First-principles data

AlCsTe2 (space group Immm) | DFT-HSE06 | volume 44 Å³ per atom
ZnSiPSb (space group Cc) | DFT-PBEsol | transverse speed of sound in a polycrystal 3.029 km/s | elastic Debye temperature 354.9 K
NaCs2NF6 (space group Fm-3m) | DFT-HSE06 | mean electron effective mass 1.42 electron masses
CaSrSe4 (space group P4/nbm) | DFT (LDA) (remark: doubtful: the gap is so narrow that the bands may be inverted) | mean electron effective mass 0.38 electron masses
Lu2AsTe (space group P63/mmc) | rev-vdW-DF2 | density of states within about 0.2 eV of the Fermi level 0.418 states/eV per atom
Bi3PtNi (space group P21/m), +0.75% uniaxial strain along [001] | DFT-HSE06 | computed band gap 0.0 eV
AlSc2YN4 (space group Cm) | DFT-HSE06 | computed smallest direct gap 2.433 eV
CoInMgCl6 (space group P312) | HSE12s | computed band gap 1.5 eV
Hf3SSe3Te2 (space group P3m1) | r2SCAN+D3(BJ) | formation energy -1.4 eV per atom
zinc orthosilicate (Zn2SiO4) (space group I4/mmm) | DFT-r2SCAN | formation energy -1.8 eV per atom [experiment: Zn2SiO4 (R-3): formation enthalpy -1636.7 kJ/mol (298 K)]
ZrVNi2Si4 (space group P4mm) | BLYP | density of states within about 0.2 eV of the Fermi level 0.704 states/eV per atom | spin polarisation near the Fermi level 0.60 % | largest spin moment on one atom 0.187 μB
NiRuZr4 (space group P4/mmm) | PET-OMat-S (machine-learned potential) (remark: without LO-TO splitting) | highest zone-center phonon frequency 225 cm⁻¹
RuLa2LiO6 (space group C2/m) | DFT-PBEsol | largest spin moment on one atom 1.440 μB [experiment: RuLa2LiO6 (P21/c): ordered moment 2.2 μB (powder, for Ru, neutron diffraction)]
Al5Co2Mn (space group I4/mmm) | DFT-r2SCAN (remark: doubtful: it includes the strain energy of another functional's geometry) | formation energy -0.4 eV per atom
Ba2AgAl (space group R3m) | PET-OMat-S (machine-learned potential) | shear modulus (Hill average) 7.86 GPa | Young's modulus (Hill average) 21.12 GPa | elastic constant C11 33.25 GPa | elastic constant C12 19.61 GPa | elastic constant C13 15.82 GPa | elastic constant C33 33.81 GPa
Al3Ir2Ta (space group P4/mmm) | MS0 (remark: doubtful: it includes the strain energy of another functional's geometry) | formation energy -0.8 eV per atom